Simulation summary

Formula  Space group  Theory  Computed band gap [eV]  experimental value
monoclinic Cd15O8RhTe8  C2, monoclinic  DFT-r2SCAN  0.00  -
Sb2AsSe2  C2/m  evGW0  0.39  -
rhombohedral O3Sc2  R-3c, rhombohedral  an optimally tuned hybrid  6.78  O3Sc2 (Ia-3): band gap = 6.3 eV
Zr2WSi2  P4/mbm  DFT-r2SCAN  0.00  -
monoclinic MnMo17N36  Cm, monoclinic  DFT-r2SCAN  0.19  -
trigonal BaCu2S4Sn  P3_121, trigonal  DFT-HSE06  1.63  band gap = 1.96 eV (powder, 295 K, diffuse reflectance)
triclinic Cr2F12Mg  P-1, triclinic  r²SCAN+rVV10  0.51  -
triclinic Ba16CS32Sn7  P1, triclinic  DD-r²SCANH with r²SCAN's spin-orbit coupling  3.54  -
rhombohedral Au6Ba12Pt  R-3, rhombohedral  r²SCAN+rVV10  0.00  -
Mo2O3  R-3c  DFT-HSE06  0.00  -
Ga3Ru(NO2)4(NO3)16  C2  DFT-HSE06  2.33  -
tetragonal Mg23S32SnZn8  P-42m, tetragonal  r²SCANh  2.28  -
orthorhombic H3RuZr  Cmcm, orthorhombic  DFT-HSE06  0.00  -
tetragonal Ba2O7SrTi2  I4/mmm, tetragonal  DD-RSH-CAM with spin-orbit coupling  4.59  -
monoclinic Ag12In11NbSe36Zn12  Cm, monoclinic  r²SCAN+rVV10  0.00  -
Ca3PbTi4O12  Pm  DD-RSH-CAM with spin-orbit coupling  3.65  -